AuBr in P42/ncm; PET-OMat-S+D3(BJ) (machine-learned potential); volume 27.2 Å³ per atom [measured: volume = 28.02 Å³/atom (diffraction)]
monoclinic AgBaNaSe₄Sn in C2, at a pressure of 1 GPa; r2SCAN+D3(BJ); lowest optical phonon at the zone centre (negative if imaginary) 30.12 cm⁻¹; mean electronic relative permittivity 6.100; long-wavelength refractive index (mean over directions) 2.470
SnGe3 in P-4m2, -1% biaxial strain in the (100) plane; LDA (remark: without LO-TO splitting); highest zone-center phonon frequency 269 cm⁻¹
rhombohedral CoNi₄Si₁₀ in R-3m; MACE-MPA-0 (machine-learned potential); volume 13.3 Å³ per atom
orthorhombic F₆FeKZn in Imma; PBE+U; volume 16.0 Å³ per atom
Sn7Si9 in R3m; SevenNet-l3i5 (machine-learned potential); volume 26.8 Å³ per atom
monoclinic Cr₂S₄Ti in C2/m, -2% axial strain in the [001] direction; PBEsol; density of states within about 0.2 eV of the Fermi level 0.518 states/eV per atom; spin polarisation near the Fermi level 26.51 %; largest spin moment on one atom 2.376 μB; energy relative to the unstrained cell 2.450 meV/atom; uniaxial stress, positive in tension -2.471 GPa
PbO, sheet, on the lattice of SnO; PBE; ionization potential 4.93 eV
tetragonal Ni₆S₂Sb in I4mm; LDA; density of states within about 0.2 eV of the Fermi level 0.773 states/eV per atom
orthorhombic Cr₃MoO₁₂ in Cmmm, at the lattice parameters of W₃MoO₁₂; LDA (remark: doubtful); mean distance to the nearest neighbour 1.804 Å; mean distance from the Cr site to its 6 nearest neighbours 1.885 Å
rutile tin dioxide in P4₂/mnm, biaxially strained by +1% in the (001) plane; PBE+D3; volume 12.8 Å³ per atom [measured: unstrained SnO2 (P42/mnm): volume = 11.92 Å³/atom (diffraction)]
HgF in P63mc; rev-vdW-DF2; density of states within about 0.2 eV of the Fermi level 0.301 states/eV per atom; mean Fermi velocity 6.777 10⁵ m/s; energy relative to the I4/mmm structure 306.5 meV/atom
rhombohedral GaPt₈SbSc₂ in R3m, at a pressure of 12 GPa; r²SCAN; density of states within about 0.4 eV of the Fermi level 0.413 states/eV per atom
tetragonal Al₃C₂F in P-4m2; PBE; volume 10.9 Å³ per atom
orthorhombic Au₂Br₃Cs in Cmcm; PET-OMAD-S (machine-learned potential); formation energy -0.62 eV per atom
S₄SnTa, 2D form; PBE; density of states within about 0.2 eV of the Fermi level 0.430 states/eV per atom
Fe2Co3Pt3 in P-4m2; PET-OMat-S (machine-learned potential); lowest optical phonon at the zone centre (negative if imaginary) 94.35 cm⁻¹
PtCuAl in I4mm, at 6 GPa; PET-OMat-S (machine-learned potential); volume 13.3 Å³ per atom
hexagonal S₄TaW in P-6m2; PET-MAD-S 1.6 (machine-learned potential) (remark: doubtful: it includes the strain energy of another functional's geometry); formation energy -1.06 eV per atom
TiMn2P in I41/amd; PBE; lattice constant a 3.561 Å; lattice constant c 31.12 Å
trigonal AlGaInN₃ in P3m1; PBE; calculated smallest direct gap 0.702 eV
monoclinic ordered HgSe₀.₂₅Te₀.₅S₀.₂₅ in Pm, Pm ordering, 46% unlike pairs; PET-OMAD-S+D3(BJ) (machine-learned potential); volume 29.0 Å³ per atom
tetragonal ordered AlAs₀.₅Sb₀.₅ in P-4m2, -2% axial strain in the [110] direction; PBEsol; mean transverse strain 0.683 %
trigonal GeIn₄Te₇ in P-3m1; rev-vdW-DF2; volume 30.3 Å³ per atom
AuAg3In2 in P-6m2, at 8 GPa; PBEsol; density of states within about 0.2 eV of the Fermi level 0.210 states/eV per atom
Nb3Co3Ge2Si in P-62m; PBE (remark: doubtful: it includes the strain energy of another functional's geometry); formation energy -0.41 eV per atom
monoclinic AuCl₄Ga in C2/m; PBE+D3(BJ) (remark: doubtful); hole mass (harmonic mean over directions) 3.256 m_e
Cs2PtC2 in P-3m1, +1.5% uniaxial strain along [0001]; PBEsol (remark: without LO-TO splitting); highest zone-center phonon frequency 1757 cm⁻¹ [measured: unstrained Cs2PtC2 (P-3m1): highest zone-centre phonon = 1835 cm⁻¹ (powder, Raman)]
zincblende mercury selenide; PET-MAD-S 1.6+D3(BJ) (machine-learned potential); longitudinal speed of sound in a polycrystal 2.837 km/s; transverse speed of sound in a polycrystal 1.214 km/s; elastic Debye temperature 132.5 K [measured: Debye temperature = 152 K (zinc blende, from elastic constants)]
ScCl3 in R-3; PBE+D3(BJ) (remark: doubtful); volume 25.8 Å³ per atom [measured: volume = 26.11 Å³/atom (293 K, diffraction)]
monoclinic CuIn₂ in C2/m; LAK; density of states within about 0.2 eV of the Fermi level 0.313 states/eV per atom; mean Fermi velocity 11.25 10⁵ m/s
rhombohedral O₁₂S₃Sn₂ in R-3, biaxially strained by -3% in the (0001) plane; rev-vdW-DF2; lattice constant a 8.258 Å; lattice constant c 25.03 Å; density 3.542 g/cm³; mean distance to the nearest neighbour 1.572 Å; shortest distance from S to its first shell of neighbours 1.456 Å; longest distance from S to its first shell of neighbours 1.528 Å